Crystal & Space group & Case & Theory & Remark & Result & experiment \\
\hline
tetragonal Mn-Fe-Co compound MnFeCo$_6$ & P4/mmm & - & phonons alone in PBEsol, with the spins held in order, at 300 K & - & ρ$_{ph}$(300 K) 6.31 micro-ohm cm; phonon-limited electron mean free path at 300 K 29.9 nm & - \\
CuO & P42/m & temperature: 300 & Boltzmann equation in r2SCAN+U & without scattering by spins & r2SCAN+U direction-averaged lattice thermal conductivity κ$_L$ at 300 K 24.5 W m⁻¹ K⁻¹; r2SCAN+U BTE phonon thermal conductivity κ$_{ph}$ in the direction of poorest heat conduction at 300 K 23.44 W m⁻¹ K⁻¹; ratio of κ$_{ph}$ along the most conductive direction to that along the least conductive (300 K, Boltzmann equation, r²SCAN+U) 1.07 & CuO (C2/c): thermal conductivity 17.7 W/(m K) (ceramic, 310.9 K) \\
cubic BiTeI & F-43m & - & HSE06 with spin-orbit coupling & - & ΔE$_g$ (smallest vertical gap minus band gap, HSE06 with SOC) 0.28 eV; HSE06 band gap reduction due to spin-orbit coupling 1.03 eV & - \\
rhombohedral Zr-Nb-W compound Zr$_7$NbW(01-12) slab & R3 & - & r²SCAN & - & E$_{surf}$ 1.81 J m⁻² & - \\
tetragonal hafnium silicide Hf$_2$Si & I4/mcm & - & r²SCAN & - & ΔH$_f$ -0.79 eV/atom & formation enthalpy -190 kJ/mol (298 K) \\
tetragonal radium hafnium oxide Ra$_2$HfO$_4$ & I4/mmm & - & G0W0@r2SCAN & - & p-type Fermi surface complexity factor N$_v$*K* from G0W0 4.8; hole mass m$_h$ at the G_0W_0 level (min. over directions) 0.77 mₑ; one-shot GW effective mass of holes in the heaviest direction 2.06 mₑ; assured hole Fermi-surface complexity factor N$_v$*K* at the G₀W₀ level 1.4; assured DOS mass m$_d$* for holes from G₀W₀ 1.42 mₑ & - \\
monoclinic magnesium antimonide Mg$_3$Sb$_2$(001) slab & C2/m & - & r²SCAN & - & E$_{surf}$ 0.35 J m⁻² & - \\
orthorhombic lead thorium telluride PbThTe$_3$ & Fddd & temperature: 600, bands: hse06, carriers: holes, doping: 19 & r2SCAN's bands fitted to HSE06's (with spin-orbit coupling) & - & SOC-included HSE06 gap of the input bands 1.81 eV & - \\
zinc-blende GaAs & F-43m & - & HSEsol, of the electrons alone, at long wavelengths & - & birefringence magnitude 0.000; RI 3.293 & refractive index 3.42 (single crystal) \\
monoclinic rubidium lutetium fluoride RbLuF$_4$ & P2$_1$/m & - & r2SCAN, of the electrons alone, at long wavelengths & - & birefringence magnitude 0.022; RI 1.471 & - \\
tetragonal cobalt scandium rhodium telluride CoSc$_2$RhTe$_2$ & P-4m2 & - & r²SCAN & - & ΔH$_f$ -0.98 eV/atom & - \\
orthorhombic InAsS$_3$ & Pnma & - & r2SCAN+rVV10 & - & V/N 23.0 Å^3/atom & - \\
monoclinic potassium titanium oxide K$_2$Ti$_4$O$_9$ & C2/c & temperature: 300 & Boltzmann equation in r2SCAN+U & - & r2SCAN+U direction-averaged lattice thermal conductivity κ$_L$ at 300 K 1.42 W m⁻¹ K⁻¹; r2SCAN+U BTE phonon thermal conductivity κ$_{ph}$ in the direction of poorest heat conduction at 300 K 0.55 W m⁻¹ K⁻¹; ratio of κ$_{ph}$ along the most conductive direction to that along the least conductive (300 K, Boltzmann equation, r²SCAN+U) 3.93; mean relative phonon linewidth at 300 K (BTE, r2SCAN+U) 4.20 %; coherence fraction κ$_C$/κ$_L$ at 300 K (r2SCAN+U, BTE) 54.00 % & - \\
orthorhombic Ga$_3$P$_4$H$_3$ & Cmc2$_1$ & - & HSEsol & - & electronic contribution to the dielectric constant 7.25; lowest zone-center optical phonon frequency 75 cm-1; highest phonon frequency at Γ with the non-analytical term correction 2433 cm-1 & - \\
TaWB2 & Amm2 & spin-orbit: if heavy & Eliashberg theory (on r2SCAN's linear response, with PBEsol's spin-orbit correction) & - & ξ$_0$ (clean limit, r2SCAN + any SOC correction) 210 nm; spread of the SC gap Δ(k) over the FS (r2SCAN, incl. any SOC correction) 25 %; λ$_{ep}$⟨(ħω)²⟩ in r²SCAN, including any correction for spin–orbit coupling 855 meV² & - \\
trigonal LiZr$_3$Co$_3$SnBi$_2$ & P3m1 & temperature: 300 & r2SCAN+rVV10 & - & lattice thermal conductivity along the c axis at 300 K (BTE, r2SCAN) 8.32 W m⁻¹ K⁻¹ & - \\
BiGaO4 & Cmmm & - & r²SCAN & - & K$_0$ 181 GPa & - \\
orthorhombic lithium zinc gallium oxide LiZnGaO$_3$ & Cmc2$_1$ & - & a calculation of effective masses (r2SCAN on HSE06's structure, without spin-orbit coupling) & - & splitting between the spin-up and spin-down conduction band minima 0.00 eV; vertical energy gap from the conduction band edge to the next band up 2.52 eV; smallest energy separation to the next band among states near the valence band maximum 0.29 eV; smallest principal effective mass of holes 0.55 mₑ; magnitude of the exchange splitting of the valence band edge 0.00 eV; vertical energy spacing from the valence band edge to the next band below 0.37 eV & - \\
orthorhombic cesium cadmium telluride Cs$_2$Cd$_3$Te$_4$(011) slab & Ibam & - & r2SCAN+rVV10 & - & E$_{surf}$ 0.35 J m⁻² & - \\
orthorhombic bismuth copper sulfide BiCuS$_2$ & Pnma & - & Boltzmann equation in r2SCAN+rVV10 & - & proportion of κ$_L$ due to wave-like phonon tunnelling at 300 K (Boltzmann equation, r2SCAN) 3.45 %; max-to-min anisotropy ratio of the phonon thermal conductivity at 300 K from r²SCAN BTE calculations 2.37; lowest principal lattice thermal conductivity at 300 K from the phonon Boltzmann equation with r2SCAN force constants 1.82 W m⁻¹ K⁻¹; average relative linewidth ⟨Γ/ω⟩ at 300 K from the r2SCAN phonon Boltzmann equation 3.73 %; average κ$_L$ at 300 K (BTE, r2SCAN) 3.01 W m⁻¹ K⁻¹ & thermal conductivity 0.5 W/(m K) (300 K) \\
orthorhombic ordered Cd$_{0.75}$Zn$_{0.25}$S & Pmn2$_1$ & - & r2SCAN+rVV10 & - & calculated density 4.69 g/cm³; decomposition energy (negative if stable) 4 meV per atom; E$_{coh}$ per atom 3.08 eV/atom & - \\
FER-type zeolite SiO$_2$ & Immm & - & DD-RSH-CAM & - & theoretical VBM–CBM gap 11.65 eV & SiO2 (phase not stated): band gap 9.0 eV (300 K) \\
rhombohedral Li-Ca-Mg compound LiCa$_2$Mg$_3$ & R-3m & - & r²SCAN & - & theoretical VBM–CBM gap 0.00 eV & - \\
rhombohedral tungsten oxide WO$_3$ & R3 & - & r2SCAN+U & - & ΔH$_f$ -2.17 eV/atom & WO3 (P21/c): formation enthalpy -842.9 kJ/mol \\
Ca2 Cr1 O6 Ru1 & P2$_{1}$/c & - & r2SCAN+U with independent particles and r2SCAN+U's gap, at long wavelengths & - & static birefringence Δn (IPA) 0.042; static refractive index in the independent-particle approximation 2.92 & - \\
tetragonal Ti-W-Re compound TiW$_6$Re$_3$ & P4/mmm & wavelength: 633, thickness: 10 & PBEsol, for the best-conducting or the mean polarisation & above a zero of ε1 at 0.47 eV that is too damped to count & energy of the lowest-lying plasmon mode for the most conducting or the mean polarization 15.48 eV & - \\
hexagonal barium hafnium selenide BaHfSe$_3$ & P6$_3$/mmc & - & r2SCAN+rVV10 & - & ΔH$_f$ -1.88 eV/atom & - \\
orthorhombic magnesium gallium selenide MgGa$_4$Se$_7$(172) slab & Imm2 & - & r²SCAN & - & E$_{surf}$ 0.46 J m⁻² & - \\
orthorhombic Ge$_4$SiO$_4$TeSe$_5$ & C222$_1$ & - & HSE & - & theoretical VBM–CBM gap 2.81 eV & - \\
tetragonal calcium osmium boride CaOs$_4$B$_4$ & P4$_2$/n & - & r²SCAN & the magnetic order is undecided & maximum on-site magnetic moment 0.15 μB; J$_s$ 0.10 T; magnitude of the spin polarisation P at the Fermi energy 5 %; energy of the lowest non-ferromagnetic order relative to the ferromagnetic state 2 meV per magnetic atom & - \\
orthorhombic zinc beryllium oxide Zn$_2$BeO$_3$ & Imm2 & - & r2SCAN+rVV10 & - & ΔH$_f$ -2.06 eV/atom & - \\
α-PbO2-type MgH$_2$ & - & - & HSE & - & ΔH$_f$ -0.22 eV/atom & MgH2 (rutile, P42/mnm): formation enthalpy -75.3 kJ/mol \\